Heusler Ni2TiGa (Fm-3m) / r²SCANh / net magnetic moment 0.17 μB per atom
Rb2Cu2TiS4 (rubidium copper titanium sulfide) (P42/mcm) / vdW-DF-cx / lattice constant a 5.544 Å / lattice constant c 13.108 Å [observed: a = 5.605, c = 13.154 Å (153 K, X-ray diffraction)]
Sm2Ti2O5S2 (I4/mmm) / B3LYP / lattice constant a 3.830 Å / lattice constant c 23.525 Å [observed: a = 3.819, c = 22.964 Å (diffraction)]
ilmenite NaBiO3 (R-3) / LAK / formation energy -1.24 eV per atom